Simulation summary

Eliashberg theory (on r2SCAN's linear response, with PBEsol's spin-orbit correction) run on Sc4TaN5 in Immm finished: ξ_clean (r²SCAN, incl. spin-orbit coupling correction, if any) = 80 nm, electron–phonon coupling constant times mean square phonon energy (r2SCAN, including any spin–orbit correction) = 922 meV², logarithmic average phonon frequency ω_log in r2SCAN, including any spin-orbit correction = 19.7 meV
r2SCAN run on TaSc3N4 in Cmmm, No. 65 finished: B_0 = 248 GPa
AMSET (on HSE06's bands) run on Bi2SeS2 in Pnma, No. 62, wavelength: 940, thickness: 800, diameter: 10, bias: 2.8, gap: HSE06, bands: hse06 finished: electron drift mobility in the photodiode = 37.6 cm² V⁻¹ s⁻¹, hole mobility in the photodiode = 7.0 cm² V⁻¹ s⁻¹
r2SCAN run on TaGeSi in P3212 finished: logarithmic moment ω_log of the Eliashberg spectral function at the r2SCAN level = 18.9 meV, λ_L (clean limit, r2SCAN) = 69 nm, intrinsic coherence length ξ_0 from r²SCAN = 73 nm, Fermi-surface variation of the superconducting energy gap Δ calculated with r2SCAN = 26 %, λ⟨ω²⟩ (r2SCAN) = 349 meV²
derived from AMSET without the carriers' screening of phonons (r2SCAN's bands fitted to HSE06's, with spin-orbit coupling), and from the phonons' Boltzmann equation (r2SCAN) run on Mg2GeSiP4 in I-4 finished: figure of merit zT at 900 K and optimal electron doping, with κ_l scaled from its 300 K value = 0.26
r2SCAN run on Ru2Ba3O9 in R-3c, No. 167 finished: maximum magnetic moment on an individual atom = 0.94 Bohr magnetons, spontaneous magnetization = 0.23 T, abs(P(E_F)) = 100 %, energy gain of the FM state over the most stable alternative spin configuration = 9 meV per magnetic atom
r2SCAN run on ZnMg2N2 in I4/mmm, No. 139 finished: largest principal value of the r2SCAN BTE lattice thermal conductivity tensor at room temperature = 21.00 W/m·K
r2SCAN run on SiS2 in Fd-3m, No. 227 finished: net magnetic moment μ = 0.00 μ_B/atom
r2SCAN run on Pd4Fe3 in C2/m, No. 12 finished: formation energy = -0.10 eV/atom
Meep, on r2SCAN run on InCo in P6/mmm, No. 191 finished: dense L/S contrast of the mask = 92.6 %, mask-induced best-focus difference between two pitches = 11.3 nm
r2SCAN+rVV10 run on dimorphite (As4S3), (0 1 1) face (remark: perhaps lowered by a distortion) finished: specific surface energy = 0.16 J/m2
Boltzmann equation in the hybrid HSE06 run on Y2O4 in C2/m, No. 12, temperature: 300 finished: average lattice thermal conductivity at room temperature from the Boltzmann transport equation (HSE06) = 16.93 W/m·K, κ_L along the lowest-κ direction at room temperature (HSE06, BTE) = 15.11 W/m·K, lattice thermal conductivity anisotropy ratio κ_max/κ_min at room temperature (BTE, HSE06) = 1.18, average phonon linewidth-to-frequency ratio at room temperature from the Boltzmann transport equation with HSE06 = 1.20 %, relative coherence contribution to the lattice thermal conductivity at room temperature (BTE, HSE06) = 1.00 %
r2SCAN run on gamma-Zn3P2O8, temperature: 300 finished: c-axis κ_lat at room temperature from first-principles Boltzmann transport (r²SCAN) = 1.67 W/m·K
the Boltzmann equation for a metal (on r2SCAN's electron-phonon coupling, with PBEsol's spin-orbit correction) run on ordered Hf0.125Zr0.875 in Immm, No. 71 finished: electron mean free path λ at room temperature (r2SCAN, with any SOC correction) = 1.6 nm, phonon-limited electrical resistivity at room temperature = 144.82 uOhm cm, r2SCAN resistivity of a square wire of width 8 nm at room temperature, including any spin-orbit correction = 149.3 uOhm cm, electron transport relaxation time τ_tr at room temperature (Drude model, r2SCAN, incl. any SOC correction) = 4.5 fs, resistivity anisotropy ρ_max/ρ_min (r2SCAN, with any spin-orbit correction) = 1.27, phonon-limited resistivity at room temperature along the most conductive direction (r2SCAN, with any spin-orbit correction) = 130.48 uOhm cm
HSE06 run on BeAg2GeSe4 in I-4, No. 82 finished: minimum vertical separation between the two lowest conduction bands near the CBM (HSE06, up to 5 eV) = 1.33 eV
r2SCAN+rVV10 run on Na3SbS3 in P213, (201) surface finished: specific surface energy = 0.43 J/m2
r2SCAN, with independent particles run on AlMg3Sc4 in P4/mmm, No. 123 finished: 193 nm k value of the film = 2.46, n_film(193 nm) = 0.90, film thickness required to reach an optical density of 3 at 193 nm = 46 nm
Meep, on r2SCAN run on Cu6La2Sr in P6/mmm, No. 191 finished: ER of the wire-grid polarizer (WGP) at 365 nm = 21.7 dB, transmission of the wire grid at 365 nm = 64 %
r2SCAN+DMFT at 600 K with J = 1.6 eV and a fixed double counting run on Fe9Ti2Y in R-3m, No. 166, j: 1.6, double counting: fixed, bands: r2scan, kelvin: 600 finished: sensitivity of the electrical resistivity to a factor-of-ten decrease in the assumed scattering rate = 1 %, paramagnetic-state power factor at 600 K from dynamical mean-field theory = 0.0 μW/(cm K²), paramagnetic-state electron thermal conductivity at 600 K from dynamical mean-field theory = 9.9 W/m·K
r2SCAN run on Sc2S in P-3m1, No. 164 finished: cell volume per atom = 20.7 Å³ per atom
AMSET without the carriers' screening of phonons (r2SCAN's bands fitted to HSE06's, with spin-orbit coupling) run on SnCa3Se4 in R-3m, No. 166, temperature: 600, bands: hse06, carriers: electrons, doping: 19 finished: n-type carrier mobility at 600 K computed with AMSET = 14 cm² V⁻¹ s⁻¹, AMSET-calculated n-type mobility at 600 K along the axis with the second-highest mobility = 20 cm² V⁻¹ s⁻¹, relative contribution of polar optical phonons to electron scattering in the pure crystal at 600 K = 98 %, intrinsic electron–polar-phonon scattering rate at 600 K = 326.3 per ps, AMSET carrier mobility at an n-type doping level of 10¹⁹ cm⁻³ and T = 600 K = 13 cm² V⁻¹ s⁻¹, electrical conductivity σ calculated with AMSET for 10¹⁹ cm⁻³ electron doping at 600 K = 21 S/cm
Boltzmann equation in the hybrid HSE06 run on Ga2Si2O7 in C2/c, No. 15, temperature: 300 finished: orientation-averaged phonon thermal conductivity at room temperature calculated with the HSE06 hybrid functional = 13.06 W/m·K, average phonon linewidth-to-frequency ratio at room temperature from the Boltzmann transport equation with HSE06 = 1.23 %, relative coherence contribution to the lattice thermal conductivity at room temperature (BTE, HSE06) = 2.92 %
Boltzmann equation in r2SCAN run on ZrTe4 in P4/mcc, No. 124 finished: proportion of κ_L due to wave-like phonon tunnelling at room temperature (Boltzmann equation, r2SCAN) = 2.01 %, average phonon broadening relative to mode frequency at room temperature from the BTE with the r2SCAN functional = 1.42 %
Boltzmann equation in r2SCAN run on Y2SrSe4 in Pnma, No. 62 finished: proportion of κ_L due to wave-like phonon tunnelling at room temperature (Boltzmann equation, r2SCAN) = 14.00 %, κ_L,max/κ_L,min at room temperature (r2SCAN, BTE) = 2.62, lowest directional κ_L at room temperature (r2SCAN, phonon BTE) = 1.11 W/m·K, average phonon broadening relative to mode frequency at room temperature from the BTE with the r2SCAN functional = 1.60 %, directionally averaged lattice contribution to the thermal conductivity at room temperature (DFT, r2SCAN) = 1.85 W/m·K
Boltzmann equation in r2SCAN run on sulvanite-type VCu3Te4 finished: proportion of κ_L due to wave-like phonon tunnelling at room temperature (Boltzmann equation, r2SCAN) = 1.00 %, κ_L,max/κ_L,min at room temperature (r2SCAN, BTE) = 1.00, lowest directional κ_L at room temperature (r2SCAN, phonon BTE) = 6.33 W/m·K, average phonon broadening relative to mode frequency at room temperature from the BTE with the r2SCAN functional = 0.80 %, directionally averaged lattice contribution to the thermal conductivity at room temperature (DFT, r2SCAN) = 6.33 W/m·K
HSE06 with independent particles, at long wavelengths run on SnTi2O6 in P-31m, No. 162 finished: static birefringence Δn (HSE06, IPA) = 0.124, static refractive index (HSE06, independent-particle approximation) = 2.19
r2SCAN run on Ni9SiSb2 in R-3m, No. 166 finished: formation energy = -0.16 eV/atom
the Boltzmann equation for a metal (on r2SCAN's electron-phonon coupling, with PBEsol's spin-orbit correction) run on W2Ta5 in R-3m, No. 166 finished: electron mean free path at room temperature = 5.4 nm, phonon-limited electrical resistivity at room temperature = 15.98 uOhm cm, r2SCAN resistivity of a square wire of width 8 nm at room temperature, including any spin-orbit correction = 22.8 uOhm cm, electron transport relaxation time τ_tr at room temperature (Drude model, r2SCAN, incl. any SOC correction) = 8.1 fs, resistivity anisotropy ρ_max/ρ_min (r2SCAN, with any spin-orbit correction) = 1.26, phonon-limited resistivity at room temperature along the most conductive direction (r2SCAN, with any spin-orbit correction) = 14.87 uOhm cm
r2SCAN run on (1 1 1) ZrHfPb2O6 surface in Cm, No. 8 finished: specific surface energy = 1.17 J/m2
r2SCANh run on Ta5NaRb4O15 in Pm, No. 6 finished: cell volume per atom = 13.0 Å³ per atom
HSE06 run on Ta8BaO14 in Pbam, No. 55 finished: theoretical energy band gap = 1.04 eV
r2SCAN run on GaInAg2Se4 in I-4, No. 82 finished: theoretical energy band gap = 0.62 eV; vs experiment: AgGa0.5In0.5Se2 (alloy, I-42d): band gap 1.4 eV (optical transmission edge)